Calculated properties

EuYON (P4/nmm) by r²SCAN => max. atomic moment 6.56 μ_B, saturation magnetisation μ_0M_s 0.00 T, absolute value of the spin polarization at E_F 0.0 %, E(lowest non-FM order) − E(FM) -5 meV per magnetic atom
tetragonal Gd2Ta9Os9 (I4/m) by r²SCAN => max. atomic moment 7.04 μ_B, saturation magnetisation μ_0M_s 0.47 T, absolute value of the spin polarization at E_F 16 %, E(lowest non-FM order) − E(FM) 1 meV per magnetic atom
orthorhombic Hf3Fe4Ge4 (Immm) by r²SCAN => max. atomic moment 2.39 μ_B, saturation magnetisation μ_0M_s 0.00 T, absolute value of the spin polarization at E_F 0.0 %, E(lowest non-FM order) − E(FM) -32 meV per magnetic atom
rhombohedral MnOsF6 (R-3) by r2SCAN+U => max. atomic moment 4.22 μ_B, saturation magnetisation μ_0M_s 0.32 T
SrLaCoFeO6 (R-3) by r2SCAN+U => max. atomic moment 3.73 μ_B, saturation magnetisation μ_0M_s 0.61 T, E(lowest non-FM order) − E(FM) 58 meV per magnetic atom
hexagonal FeCo4 (P6_3/mmc) by r²SCAN => max. atomic moment 2.86 μ_B, saturation magnetisation μ_0M_s 2.12 T, absolute value of the spin polarization at E_F 57 %, E(lowest non-FM order) − E(FM) 68 meV per magnetic atom; vs observed: Fe0.2Co0.8 (alloy): saturation moment per atom = 1.95 μB
rhombohedral Cr2(SO4)3 (R-3) by r²SCAN => max. atomic moment 2.41 μ_B, saturation magnetisation μ_0M_s 0.00 T, E(lowest non-FM order) − E(FM) -3 meV per magnetic atom
hexagonal Cr2S3 (P6_322) by r²SCAN => max. atomic moment 2.64 μ_B, saturation magnetisation μ_0M_s 0.00 T, E(lowest non-FM order) − E(FM) -94 meV per magnetic atom; vs observed: Cr2S3 (β, R-3): ordered moment = 1.82 μB (for Cr, 4.2 K, Cr III site)
orthorhombic Ba2CuO3 (Immm) by r²SCAN => max. atomic moment 0.41 μ_B, saturation magnetisation μ_0M_s 0.00 T, E(lowest non-FM order) − E(FM) -50 meV per magnetic atom
rhombohedral KNiAsO4 (R-3) by r2SCAN+U => max. atomic moment 1.71 μ_B, saturation magnetisation μ_0M_s 0.00 T, E(lowest non-FM order) − E(FM) -3 meV per magnetic atom; vs observed: ordered moment = 1.8 μB (for Ni, neutron powder diffraction)
BaN2 (I4/mmm) by r²SCAN => max. atomic moment 0.24 μ_B, saturation magnetisation μ_0M_s 0.00 T, absolute value of the spin polarization at E_F 0.0 %, E(lowest non-FM order) − E(FM) -57.9 meV per magnetic atom
tetragonal Ba3CrO5 (I4/mcm) by r2SCAN+U => max. atomic moment 1.49 μ_B, saturation magnetisation μ_0M_s 0.00 T, E(lowest non-FM order) − E(FM) -1 meV per magnetic atom
orthorhombic EuPdGa2 (Cmcm) by r²SCAN => max. atomic moment 6.77 μ_B, saturation magnetisation μ_0M_s 1.03 T, absolute value of the spin polarization at E_F 42 %, E(lowest non-FM order) − E(FM) 8 meV per magnetic atom
Li2FeSiO4 (Imma) by r2SCAN+U => max. atomic moment 3.28 μ_B, saturation magnetisation μ_0M_s 0.00 T, E(lowest non-FM order) − E(FM) -2 meV per magnetic atom
tetragonal MgMn2Ga2Ge (P4/nmm) by r2SCAN+rVV10 => max. atomic moment 3.43 μ_B, saturation magnetisation μ_0M_s 0.00 T, absolute value of the spin polarization at E_F 0.0 %, E(lowest non-FM order) − E(FM) -34.5 meV per magnetic atom
Zr2NiRh5B (I4mm) by r²SCAN => max. atomic moment 0.29 μ_B, saturation magnetisation μ_0M_s 0.05 T, absolute value of the spin polarization at E_F 30 %, E(lowest non-FM order) − E(FM) 5 meV per magnetic atom